Computed values

[PET-OMAD-S (machine-learned potential)] LiNi2Sn (Fm-3m), +1% biaxial strain in the (110) plane: atomic volume = 13.1 Å3/atom [measured: unstrained LiNi2Sn (Fm-3m): volume 13.25 Å³/atom (diffraction)]